DFT results

Crystal	Space group	experiment	Functional	Result
ClPZr	Pmmn	-	r2SCAN+rVV10	formation energy -1.53 eV per atom
Cr2Si2Y	I4/mmm	-	DFT (r2SCAN)	formation energy -0.57 eV per atom
B3Ir2Rh	P63/mmc	-	DFT (r2SCAN)	volume 10.3 A^3/atom
Be2MgO3	P3m1	-	DFT (r2SCAN)	formation energy -2.74 eV per atom
Ni16Si7W6	Fm-3m	-	DFT (r2SCAN)	volume 11.6 A^3/atom
CrTaV2O6	R3	-	hybrid DFT (HSE06)	calculated minimum vertical gap between the valence and conduction bands 2.00 eV; mass density 6.75 g/cc
GaMnZn	P4/nmm	-	DFT (r2SCAN)	volume 15.5 A^3/atom
lutetium hydride oxide (LuHO)	P4/nmm	-	DFT (r2SCAN)	volume 9.9 A^3/atom
MgIn2S4	R-3m	-	r2SCAN+rVV10	net magnetization 0.00 μB per atom
CaCuFS	P4/nmm	-	hybrid DFT (HSE06)	calculated minimum vertical gap between the valence and conduction bands 2.90 eV
O5Sc2Tc	Cmcm	-	DFT (r2SCAN)	volume 12.9 A^3/atom
YBO3	R-3c	YBO3 (Cmcm): volume 10.89 Å³/atom (diffraction)	PBEsol, at 300 K with vibrations	atomic volume at 300 K with phonon contributions (PBEsol) 11.82 A^3/atom